First-principles data

We ran PET-OMat-S (machine-learned potential) on Pb6HgS6Se (R3m) (remark: doubtful: it relaxed to a cell whose proportions differ from the given one's by over 8%) and found that its E_f is -0.4 eV/atom.
When CoMnS2 (P-4m2, no. 115) is calculated with rev-vdW-DF2, the E_f is -0.6 eV/atom.
We ran PET-OMat-S (machine-learned potential) on CuAl4 (R-3m) and found that its elastic stiffness constant C44 is 29.14 GPa, its ν_VRH is 0.359, its longitudinal sound speed in the polycrystalline material is 5.778 km/s, its v_t (polycrystal) is 2.706 km/s and its elastic-constant Debye temperature T_D is 365.6 K.
We ran MACE-MPA-0 (machine-learned potential) on Cr5Pb (Cmmm, no. 65) and found that its G_Hill is 60.36 GPa, its E_Hill is 156.2 GPa, its ν_VRH is 0.294, its longitudinal sound speed in the polycrystalline material is 4.734 km/s, its v_t (polycrystal) is 2.558 km/s and its elastic-constant Debye temperature T_D is 352.5 K.
We ran r2SCAN+D3(BJ) on O9Se4 (R-3, no. 148) (-3% biaxial strain in the (0001) plane, other dimensions held) and found that its computed min. direct gap is 2.366 eV.
We ran r²SCAN on CaHfPt2Ti (I-4m2, no. 119) and found that its E_f is -0.9 eV/atom.
We ran HSE06 on Li2MgSe4Si (I-42m, no. 121) (remark: doubtful: two programs disagree under PBEsol) and found that its c is 11.60 angstrom.
We ran MACE-MPA-0+D3(BJ) (machine-learned potential) on AlAs3Ga2In2P2 (Cm, no. 8) and found that its E_f is -0.3 eV/atom.
When HfMn6TiV4 (I4/mmm, no. 139) is calculated with r²SCAN (remark: doubtful), the electronic DOS in a window of about ±0.4 eV centered on the Fermi energy is 0.654 states/eV per atom, the spin polarization near E_F is -6.31 %, the max. Γ phonon freq. (computed cell) is 289.2 cm-1, the largest on-site spin moment is 3.079 μB and the ΔE_mix vs. P4/mmm TiV2Mn3 and P4/mmm HfV2Mn3 is 2.555 meV atom⁻¹.
When AuPdZn (Cm, no. 8) (-1.5% biaxial strain in the (001) plane) is calculated with HSEsol, the electronic DOS in a window of about ±0.2 eV centered on the Fermi energy is 0.189 states/eV per atom, the energy difference ΔE with respect to the unstrained lattice is 5.169 meV atom⁻¹ and the average in-plane stress (tensile positive) is -3.640 GPa.
We ran GGA-PBEsol on InPdSc (Cmcm, no. 63) and found that its electronic DOS in a window of about ±0.2 eV centered on the Fermi energy is 0.498 states/eV per atom, its G_Hill is 30.24 GPa, its E_Hill is 82.92 GPa, its unscreened plasma energy averaged over polarisation directions is 4.866 eV, its ab-plane unscreened plasma frequency is 4.154 eV and its Drude plasma energy ħω_p along the c axis is 6.044 eV.
When Cd0.6Mg0.4Te (alloy, F-43m) is measured, the band gap is 2.35 eV (film, 5 K). We ran TASK on Cd3Mg2Te5 (I-4m2, no. 119) (+2.4% uniaxial strain along [100], other dimensions held) and found that its computed band gap E_g is 2.5 eV.
When Rb2LiAlF6 (Fm-3m) is calculated with HSE06+BSE, the binding energy of the lowest Q = 0 exciton is 1.623 eV and the refractive index at 589 nm including excitonic effects is 1.516.
When SnCd3SSe3 (R3m) (on the lattice of SnGe3SSe3) is calculated with GGA-PBEsol, the electronic DOS in a window of about ±0.2 eV centered on the Fermi energy is 0.133 states/eV per atom.
When CaZn (Cmcm) is calculated with GGA-PBEsol, the volume per atom is 25 Å³ per atom.
We ran HSE06 on LaCoNiP2 (I-4m2) (+2% biaxial strain in the (001) plane, other dimensions held) and found that its electronic DOS in a window of about ±0.2 eV centered on the Fermi energy is 0.325 states/eV per atom, its spin polarization near E_F is -2.76 %, its largest on-site spin moment is 1.821 μB, its energy difference ΔE with respect to the unstrained lattice is 10.81 meV atom⁻¹ and its average in-plane stress (tensile positive) is 5.100 GPa.
We ran r²SCAN on Ge5SSe2Te2 (Cm, no. 8) (remark: doubtful) and found that its hole conductivity effective mass (directional harmonic mean) is 0.314 m_0.
We ran AM05 on AuCuIn2O4 (P-6m2, no. 187) (at 4 GPa) and found that its volume per atom is 14 Å³ per atom.
We ran r2SCAN+rVV10 on AsCaCu2Si (I4mm, no. 107) (on the lattice of CaPd2SiAs) and found that its electronic DOS in a window of about ±0.2 eV centered on the Fermi energy is 0.219 states/eV per atom.
We ran HSE06 on Br2GaI (P63/mmc, no. 194) and found that its computed min. direct gap is 2.034 eV.
When LuCuO2 (P63/mmc) is calculated with mBEEF, the computed band gap E_g is 2.7 eV.
We ran r²SCAN on O2W (Fm-3m, no. 225) (at 5 GPa) and found that its electronic DOS in a window of about ±0.2 eV centered on the Fermi energy is 1.503 states/eV per atom and its mean Fermi speed is 1.973 10⁵ m/s.
We ran r²SCAN on AsBa2 (I4/mmm, no. 139) (+3% biaxial strain in the (100) plane, other dimensions held) and found that its electronic DOS in a window of about ±0.2 eV centered on the Fermi energy is 0.512 states/eV per atom, its energy difference ΔE with respect to the unstrained lattice is 15.39 meV atom⁻¹ and its average in-plane stress (tensile positive) is 2.063 GPa.
We ran MACE-MPA-0 (machine-learned potential) on Mg2Y6Ga3Si (I4mm) (-2.4% biaxial strain in the (001) plane) and found that its volume per atom is 24 Å³ per atom.